GGA-PBEsol gives AgCu2In [P-3m1] a volume of 15.7 Å^3/atom.

PET-MAD-S 1.6 (machine-learned potential) predicts that K2Se4SiZn [I-4] has a volume of 27.9 Å^3/atom.

PBE+D4 gives ordered Al0.625Ga0.375N [P-4] (-2.4% isotropic strain within the (100) plane) a volume of 10.5 Å^3/atom.

In the lab, MnPt3 (Pm-3m) shows a volume of 14.83 Å³/atom (diffraction). r2SCAN meta-GGA gives L12 MnPt3 [Pm-3m] (without spin polarization) a volume of 14.2 Å^3/atom.